Simulation summary

PBEsol+SOC gives a substitutional Ru impurity at the Ta site in M'-GdTaO4 (1 out of 4) (remark: doubtful) a net spin moment of the cell of 30.78 μB, a largest spin moment on one atom of 6.762 μB and a largest orbital moment on one atom, in size of 0.048 μB.

TM predicts that a (100)-oriented monoclinic AgTl3Te2 surface [No. 14] (film 9.9 angstroms in thickness) has an electron affinity of 3.6 eV.

MACE-MPA-0 (machine-learned potential) gives TaNb5Mo6 [Immm] a lowest optical phonon at the zone centre (negative if imaginary) of 122.7 cm⁻¹.

r²SCAN+rVV10 predicts that monoclinic LiSO3F [No. 12] has a volume of 12 Å³ per atom. In experiments on it, the volume is 13.50 Å³/atom (diffraction).

GGA-PBEsol gives a (001)-oriented orthorhombic K2Ag2GeS4 surface [No. 70] (film 10.4 angstroms in thickness) an ionization energy of 4.9 eV.

MACE-MPA-0 (machine-learned potential) gives the (001) surface of Ag2Cu3Al [P2/m] (13.1 Å film) a surface energy of 0.9 J/m².

GGA-PBEsol predicts that a (101)-oriented slab of Hf3Si2 (approximately 8 Å thick, with Ti on the outermost Hf sites) has a density of states within about 0.2 eV of the Fermi level of 0.870 states/eV per atom.

AM05 gives a neutral interstitial H atom in monoclinic Mg3Pb4Se7 [No. 12] (42 atoms per supercell, pure elements as reference) (remark: doubtful: it includes the strain energy of another functional's geometry) a formation energy of 1.6 eV.

r²SCAN predicts that a neutral interstitial Ar atom in monoclinic Tl2ZrSe3 [No. 11] (24 atoms per supercell, pure elements as reference) has a formation energy of 2.1 eV.

r²SCAN predicts that neutral Al on the Fe site (13-fold site) in hexagonal Fe6Al2B [No. 189] (27-atom supercell) has a density of states within about 0.4 eV of the Fermi level of 0.461 states/eV per atom, a spin polarisation near the Fermi level of -54.21 %, a net spin moment of the cell of 39.8 μB and a largest spin moment on one atom of 2.640 μB.

PET-OMat-S (machine-learned potential) gives neutral Si on the Ge site in tetragonal GeSi2 [No. 141] (Ge-rich limit, 30-atom supercell) a formation energy of -0.1 eV.

PET-MAD-S 1.6 (machine-learned potential) gives orthorhombic CuZn3Ga [No. 63] a lowest optical phonon at the zone centre (negative if imaginary) of 54.60 cm⁻¹.

AM05 predicts that a neutral Zn vacancy (site 2 of 4) in MgZn2S2Se [P3m1] (48-atom cell, from the pure elements) (remark: doubtful: it includes the strain energy of another functional's geometry) has a formation energy of 3.9 eV.

HSE12 predicts that a nanosheet of ordered GeSe0.25S0.25Te0.5 (remark: doubtful) has an electron affinity of 3.3 eV.

r²SCAN0 predicts that hexagonal K4Na2AsBi [No. 187] has a calculated widest gap near the Fermi level of 1.347 eV and a calculated gap between filled and empty levels of 1.347 eV.

GGA-PBEsol gives orthorhombic CaLaIr4AsP3 [No. 44] a volume of 18 Å³ per atom.

HSE gives a (001)-oriented slab of SrZn (approximately 12 Å thick, with Hg on the outermost Zn sites) a work function of 2.8 eV.

LAK predicts that Ge6TeSe5 [Cm] (remark: doubtful: it includes the strain energy of another functional's geometry) has a formation energy of -0.1 eV per atom.

GGA-PBEsol gives a (10-10)-oriented trigonal HfPd3Al2 surface [No. 164] (film 11.5 angstroms in thickness) a density of states within about 0.2 eV of the Fermi level of 0.512 states/eV per atom.

GGA-PBEsol gives a substitutional Mg impurity at the Zn site (site 1 of 2) in orthorhombic SrZn3 [No. 59] (Mg doping level: 4.17%) a density of states within about 0.4 eV of the Fermi level of 0.500 states/eV per atom.

GGA-PBEsol predicts that neutral Cr on the Rh site (site 2 of 2) in hexagonal CrMnRh6 [No. 187] (24-atom supercell) (remark: doubtful) has a density of states within about 0.4 eV of the Fermi level of 1.079 states/eV per atom, a spin polarisation near the Fermi level of 17.57 %, a net spin moment of the cell of 4.233 μB and a largest spin moment on one atom of 2.670 μB.

SevenNet-0 (machine-learned potential) predicts that a substitutional Ru impurity at the Ta site in trigonal TaSi2 [No. 151] (1 out of 9) has a substitution energy of 1.2 eV.

r²SCAN+D3(BJ) predicts that InRhBr6 [C2] has a volume of 29 Å³ per atom.

r²SCAN predicts that a substitutional Fe impurity at the Cu site (site 1 of 5) in trigonal AuCu5Sn3Bi3 [No. 156] (1 out of 15) has a lattice constant a of 4.300 Å, a lattice constant c of 15.56 Å, a mean distance from the doped site to its 8 nearest neighbours of 2.717 Å and a change in volume per atom of 0.120 %.

LDA predicts that Ag substituting for Al (4-fold site) in Bi2Al4O9 [Pbam] (1 in 8) (remark: doubtful: it includes the strain energy of another functional's geometry) has a substitution energy of 9.4 eV.

GGA-PBEsol gives monoclinic B4PAs2Sb [No. 8] a bulk modulus of 136 GPa.

HSE predicts that a substitutional K impurity at the Sr site in orthorhombic SrMg2Au [No. 63] (1 out of 8) has a density of states within about 0.4 eV of the Fermi level of 0.462 states/eV per atom.

GGA-PBEsol predicts that a (11-20)-oriented rhombohedral InGa2B2Sb5 surface [No. 160] (film 4.1 angstroms in thickness) has an electron affinity of 4.0 eV.

PET-OMAD-S (machine-learned potential) gives rhombohedral La2AsTe [No. 166] a bulk modulus of 64 GPa.

LDA gives a sheet of SnGeSSe [P21/m] (2 layers) an electron affinity of 4.2 eV.

WC gives the (100) surface of VGa3 [I4/mmm] (5.5 Å film) (remark: doubtful: it includes the strain energy of another functional's geometry) a surface energy of 1.6 J/m².

r²SCAN predicts that a (10-11)-oriented rhombohedral W7Ni6 surface [No. 166] (film 4.1 angstroms in thickness) has a surface energy of 3.2 J/m².